formula  space group  system  theory  remark  result  experiment
LaBrCl$_{2}$  Pm  [100] axis strained by +3%, remaining dimensions unchanged  PBE0@PBE  -  calculated smallest direct gap 6.809 eV  -
LiCaGaAs2  P3m1  -  SevenNet-l3i5+D3(BJ) (machine-learned potential)  without LO-TO splitting  highest zone-center phonon 362 cm⁻¹  -
Cd$_{2}$ZnTe$_{3}$  I$\bar{4}$m2  -  PET-MAD-S 1.6 (machine-learned potential)  -  bulk modulus 41 GPa  -
rhombohedral BiFeO3  R3c  +3% biaxial strain in the (0001) plane, other dimensions held  PBE+U  -  largest spin moment on one atom 4.067 μB  BiFeO3 (R3c): ordered moment 3.9 μB (for Fe, give or take 0.2, including the spin that spreads onto neighbouring oxygen, at 5 K, by inelastic neutron scattering, on a single crystal)